Calculated properties

* AlB2-type yttrium diboride [P6/mmm]: HSEsol cell parameter a 3.274 Å, c 3.824 Å [observed: a = 3.29, c = 3.835 Å (AlB2 type)]
* orthorhombic cadmium antimonide [Pbca]: LAK cell parameter a 6.783 Å, b lattice parameter 8.516 Å, c 8.880 Å [observed: a = 6.47 Å (300 K, on the paper's own axes)]
* orthorhombic iron diselenide: r2SCANh cell parameter a 4.766 Å, b lattice parameter 5.766 Å, c 3.594 Å [observed: a = 4.788, b = 5.778, c = 3.582 Å (198 K, diffraction, on the paper's own axes)]
* tetragonal CeRu2Si2 [I4/mmm]: B3LYP cell parameter a 4.261 Å, c 9.997 Å [observed: a = 4.185, c = 9.794 Å (diffraction)]
* spinel cadmium chromium sulfide: vdW-DF-cx cell parameter a 10.196 Å [observed: a = 10.247 Å (cubic spinel, 300 K, X-ray diffraction)]
* orthorhombic tin selenide [Pnma]: HSEsol cell parameter a 11.397 Å, b lattice parameter 4.101 Å, c 4.486 Å [observed: a = 11.497, b = 4.151, c = 4.452 Å (powder XRD, on the paper's own axes)]
* C14 ZrAl2 [P63/mmc]: LDA cell parameter a 5.214 Å, c 8.620 Å [observed: a = 5.282, c = 8.748 Å (Zn2Mg type)]
* PbVO2(SeO3)F [Pbca]: PBE cell parameter a 8.333 Å, b lattice parameter 13.223 Å, c 10.030 Å [observed: a = 8.147, b = 13.026, c = 9.812 Å (293 K, diffraction, on the paper's own axes)]